Li5PS (P4/mmm, no. 123) (+0.8% [001] uniaxial strain) was studied in r2SCAN meta-GGA, where its calculated min. direct gap equals 2.541 eV. magnesium sulphide (P42/mnm, no. 136) ((110) in-plane biaxial strain of -2%) was studied in DSH, where its calculated min. direct gap equals 5.584 eV. Zn2CdSSe2 (I-4m2, no. 119) was studied in DD-r2SCANH, where its calculated min. direct gap equals 2.367 eV. Within DFT-LDA, Al2BP3 (I-4m2) (+2.25% shear strain between [001] and [110]) is found to have a calculated min. direct gap of 0.885 eV. NaAlSnTeSe3 (P1) was studied in r2SCAN+D3(BJ)-ATM, where its calculated min. direct gap equals 2.277 eV. magnesium cyanamide (R-3m, no. 166) was studied in M05-2X, where its calculated min. direct gap equals 8.342 eV. Within optB86b-vdW, Mg2CdSe2Te (Cmc21) (-3% uniaxial strain along [100], other dimensions held) is found to have a calculated min. direct gap of 1.810 eV. Within HSE06 hybrid DFT, Li2HgSnTe4 (I-42m) is found to have a calculated min. direct gap of 1.243 eV. Within DD-r2SCANH+SOC, Ga3InTe2Se2 (R3m, no. 160) ((0001) in-plane biaxial strain of +1%) is found to have a calculated min. direct gap of 0.862 eV. Li2Na2SSe (P4mm, no. 99) was studied in evGW0@r2SCAN, where its calculated min. direct gap equals 4.843 eV. BiGa4As3 (P-43m, no. 215) was studied in HSE06 hybrid DFT, where its calculated min. direct gap equals 0.317 eV. Within HSE06 hybrid DFT, NbTaSc2Se8 (C2, no. 5) (remark: doubtful) is found to have a calculated min. direct gap of 0.674 eV. In4GaP2As3 (Imm2, no. 44) ((001) in-plane biaxial strain of +2%) was studied in HSE06 hybrid DFT, where its calculated min. direct gap equals 0.672 eV, its E_strain equals 5.923 meV atom⁻¹ and its average in-plane stress (tensile positive) equals 1.775 GPa. tI16-B2CO was studied in r2SCAN meta-GGA, where its calculated min. direct gap equals 4.194 eV. Al5GaSbAs5 (P3m1, no. 156) ((0001) plane strained biaxially by -4.5%, remaining dimensions unchanged) was studied in HSE06 hybrid DFT, where its calculated min. direct gap equals 1.204 eV, its E_strain equals 58.73 meV atom⁻¹ and its average in-plane stress (tensile positive) equals -9.582 GPa. Zn6SeS5 (P-62m) was studied in HSEsol, where its calculated min. direct gap equals 1.291 eV. Within r2SCAN meta-GGA, NaCsGe2F6 (Pm, no. 6) is found to have a calculated min. direct gap of 4.255 eV. CdMg3O4 (Pmmm, no. 47) (+1.5% [100] uniaxial strain) was studied in DFT (PBEsol), where its calculated min. direct gap equals 2.667 eV. Experiment gives PbSnO3 (Fd-3m) at ambient pressure a band gap of 2.8 eV (powder, UV-vis diffuse reflectance). lead metastannate (R-3, no. 148) (at 9 gigapascals) was studied in HSEsol, where its calculated min. direct gap equals 3.720 eV. CaMg2Al2N4 (Cm) was studied in DFT-LDA, where its calculated min. direct gap equals 2.378 eV. Ga2AgAsSe2 (I-4m2, no. 119) was studied in HSE06 hybrid DFT, where its calculated min. direct gap equals 0.886 eV and its harmonic average of the effective mass of holes over crystal directions equals 0.218 m_0. Within DD-RSH-CAM, RhCaO6I (P312, no. 149) (at the lattice parameters of BaRhO6I) is found to have a calculated min. direct gap of 4.678 eV. CuSr2O2F (R-3m, no. 166) was studied in r2SCANh, where its calculated min. direct gap equals 3.805 eV. When unstrained Nb2O5 (orthorhombic, Pbam) is measured, the band gap is 3.5 eV. Within HSE06 hybrid DFT, niobia (C2/m, no. 12) (+3% [001] uniaxial strain) is found to have a calculated min. direct gap of 4.189 eV.